| compound | symmetry | system | expt. | functional | calculated direct gap E_g,dir [eV] |
|---|---|---|---|---|---|
| zinc phosphide (ZnP2) | #92 | - | smallest direct gap 2.46 eV (at an unstated temperature) | PW91 | 1.541 |
| zinc-blende CSn(110) slab | - | 5.3 Å film, hydrogen-capped | - | GLLB-SC | 3.837 |
| lead oxide (PbO) | #31 | two-dimensional crystal, 2 layers | bulk PbO (P4/nmm): smallest direct gap 2.84 eV (300 K, optical absorption) | GLLB-SC | 3.883 |
| Cu4OSe(110) slab | #215 | 13.2 Å film | - | PBEsol+D3 | 0.455 |
| wurtzite AlAs | P63mc | (11-20) surface, 6.1 Å film | bulk AlAs (zincblende, F-43m): smallest direct gap 2.95 eV (300 K) | PBE | 1.361 |
| alpha-quartz-type BeF2(0001) slab | - | 8.8 Å film | - | PBE+D3 | 7.243 |
| c-BN(110) slab | - | 12.8 Å film | BN (hexagonal (layered), P63/mmc): smallest direct gap 6.42 eV (film, 300 K, photocurrent excitation spectroscopy) | HSE06@PBE | 4.610 |
| Ga2SeTe | #156 | two-dimensional crystal, 4 layers | GaTe0.5Se0.5 (alloy, monoclinic, C2/m): band gap 1.8 eV (nanostructure, photoluminescence) | HSE06@PBE | 0.986 |
| hafnium titanium oxide (HfTiO4) | #13 | (001) surface plane, 7.7 Å film | - | HSE06 | 3.848 |
| Ge2NI | Pmn21 | sheet, 2 layers | - | HSE06@PBE | 1.448 |
| zinc cadmium selenide (ZnCd3Se4) | #121 | two-dimensional crystal, 2 layers | - | PBE+D3(BJ) | 1.433 |
| cubic double perovskite Ba2CaMoO6 | - | - | - | PBE | 2.152 |